Relaxed structures from a DFT study of 3C-SiC (F-43m) with Tl on 1.56% of the Si sites (7.6×10²⁰ cm⁻³); periodic array of neutral dopants, at the undoped r2SCAN lattice

They can include metastable forms, forms that only their symmetry keeps from distorting, and reference structures, such as a clean host or a free molecule. Many lattices were held, and may come from another functional.

A doped cell (64 C, 63 Si and 1 Tl atoms, net moment 1 μB), relaxed in r2SCAN on the undoped crystal's lattice:
128
Lattice="0 8.7134 8.7134 8.7134 0 8.7134 8.7134 8.7134 0" pbc="T T T"
Tl 0 0 0
Si 2.209 2.209 0.009
Si 6.504 6.504 0.009
C 3.29 3.29 1.093
C 5.423 5.423 1.093
C 1.25 1.25 1.25
C 7.464 7.464 1.25
Si 2.209 0.009 2.209
Si 0.009 2.209 2.209
Si 4.36 2.181 2.181
Si 2.181 4.36 2.181
Si 6.533 4.353 2.181
Si 4.353 6.533 2.181
Si 8.705 6.504 2.209
Si 6.504 8.705 2.209
C 3.29 1.093 3.29
C 1.093 3.29 3.29
C 5.445 3.268 3.268
C 3.268 5.445 3.268
C 7.62 5.423 3.29
C 5.423 7.62 3.29
C 9.803 7.624 3.267
C 7.624 9.803 3.267
Si 2.181 2.181 4.36
Si 6.533 2.181 4.353
Si 4.357 4.357 4.357
Si 2.181 6.533 4.353
Si 6.533 6.533 4.36
Si 10.892 6.534 4.357
Si 8.713 8.713 4.356
Si 6.534 10.892 4.357
C 5.423 1.093 5.423
C 3.268 3.268 5.445
C 7.62 3.29 5.423
C 1.093 5.423 5.423
C 5.445 5.445 5.445
C 9.804 5.446 5.446
C 3.29 7.62 5.423
C 7.624 7.624 5.446
C 11.981 7.623 5.446
C 5.446 9.804 5.446
C 9.803 9.803 5.446
C 7.623 11.981 5.446
Si 6.504 0.009 6.504
Si 4.353 2.181 6.533
Si 8.705 2.209 6.504
Si 2.181 4.353 6.533
Si 6.533 4.36 6.533
Si 10.892 4.357 6.534
Si 0.009 6.504 6.504
Si 4.36 6.533 6.533
Si 8.713 6.535 6.535
Si 13.069 6.534 6.534
Si 2.209 8.705 6.504
Si 6.535 8.713 6.535
Si 10.892 8.713 6.535
Si 4.357 10.892 6.534
Si 8.713 10.892 6.535
Si 6.534 13.069 6.534
C 7.464 1.25 7.464
C 1.25 7.464 7.464
C 5.423 3.29 7.62
C 9.803 3.267 7.624
C 3.29 5.423 7.62
C 7.624 5.446 7.624
C 11.981 5.446 7.623
C 5.446 7.624 7.624
C 9.803 7.624 7.624
C 14.159 7.624 7.624
C 3.267 9.803 7.624
C 7.624 9.803 7.624
C 11.981 9.803 7.624
C 5.446 11.981 7.623
C 9.803 11.981 7.624
C 7.624 14.159 7.624
Si 6.504 2.209 8.705
Si 8.713 4.356 8.713
Si 2.209 6.504 8.705
Si 6.535 6.535 8.713
Si 10.892 6.535 8.713
Si 4.356 8.713 8.713
Si 8.713 8.713 8.713
Si 13.071 8.713 8.713
Si 6.535 10.892 8.713
Si 10.892 10.892 8.713
Si 8.713 13.071 8.713
Si 13.07 13.07 8.716
C 7.624 3.267 9.803
C 5.446 5.446 9.804
C 9.803 5.446 9.803
C 3.267 7.624 9.803
C 7.624 7.624 9.803
C 11.981 7.624 9.803
C 5.446 9.803 9.803
C 9.803 9.803 9.803
C 14.159 9.803 9.803
C 7.624 11.981 9.803
C 11.981 11.981 9.804
C 9.803 14.159 9.803
Si 6.534 4.357 10.892
Si 4.357 6.534 10.892
Si 8.713 6.535 10.892
Si 6.535 8.713 10.892
Si 10.892 8.713 10.892
Si 8.713 10.892 10.892
Si 13.069 10.892 10.892
Si 10.892 13.069 10.892
C 7.623 5.446 11.981
C 5.446 7.623 11.981
C 9.803 7.624 11.981
C 7.624 9.803 11.981
C 11.981 9.804 11.981
C 9.804 11.981 11.981
C 14.159 11.981 11.981
C 11.981 14.159 11.981
Si 6.534 6.534 13.069
Si 8.713 8.713 13.071
Si 13.07 8.716 13.07
Si 10.892 10.892 13.069
Si 8.716 13.07 13.07
Si 13.07 13.07 13.07
Si 17.424 13.07 13.07
Si 13.07 17.424 13.07
C 7.624 7.624 14.159
C 9.803 9.803 14.159
C 11.981 11.981 14.159
C 14.159 14.159 14.159
Si 13.07 13.07 17.424
